Calculated properties

ordered SnS₁.₅Se₀.₅ (Pmc2₁), 2D form, thickness 1 layer | DFT (LDA) (remark: doubtful: it includes the strain energy of another functional's geometry) | ΔE_f -0.42 eV per atom
L12-ordered Fe₃Pd, (111) surface, 4.2 Å thick film | r2SCAN+rVV10 | net magnetization 2.38 Bohr magnetons per atom
ordered Sn₀.₅Si₀.₅O₂ (P2₁/c), (010) surface, 4.6 Å thick film | DFT-HSE06 | computed E_gap 3.72 eV
tin(II) fluoride (P4₁2₁2) | SCAN | computed smallest valence-to-conduction band gap at the same k-point 4.184 eV
manganese vanadium aluminum boride Mn₃VAl₂B₄ (Cm) | DFT-PBEsol | computed E_gap 0.00 eV
manganese iron silicide MnFe₂Si (Fm3̄m), (110) surface, 7.8 Å thick film | DFT-PBEsol (remark: doubtful) | E_surf 2.69 J m-2
tantalum tin sulfide TaSn₂S₆ (P3̄m1), neutral Sn on the S site (site 1 of 3), 36-atom simulation cell | PBE+D3(BJ) | mean radial displacement of the defect's first coordination shell (positive outward) 0.078 Å | max. displacement of host atoms 0.177 Å
YScSi2O7 (C2), Ga substituting for Si, 1 in 6 | r2SCAN+rVV10 | computed largest eigenvalue gap in the neighborhood of the Fermi level 4.803 eV | computed HOMO-LUMO gap 0.488 eV
Cd₂HgSTe₂ (Imm2), (010) surface, 6.7 Å thick film | r2SCAN+rVV10 | computed smallest valence-to-conduction band gap at the same k-point 1.020 eV
wurtzite gallium(III) arsenide (P6₃mc), (112̄0) surface, 12.0 Å thick film | DFT-PBEsol | E_surf 0.60 J m-2 [experimental value: GaAs (zinc-blende, F-43m): surface energy 0.86 J/m² ((110) face)]
Cr-Au compound CrAu₄ (I4/m), (110) surface, 9.2 Å thick film | DFT-PBE | net magnetization 0.80 Bohr magnetons per atom
W-Pt-Au compound W₂Pt₃Au₃ (P4mm) | DFT-PBE | computed E_gap 0.00 eV
rock-salt scandium mononitride, (001) surface, 11.2 Å thick film | DFT-PBE (remark: doubtful: it includes the strain energy of another functional's geometry) | E_surf 1.14 J m-2
ω-titanium, (101̄0) surface, 5.1 Å thick film | DFT-r2SCAN | computed E_gap 0.00 eV [experimental value: bulk Ti (P63/mmc): band gap 0 eV (a metal, no gap)]
zirconium rhenium silicide ZrReSi (P31m) | DFT-r2SCAN | lattice parameter a 6.972 Å | cell length c 3.423 Å
ordered Cd₀.₅Hg₀.₅S (Pca2₁), (100) surface, 7.2 Å thick film | HSE06@PBE | CBM depth below vacuum 4.29 eV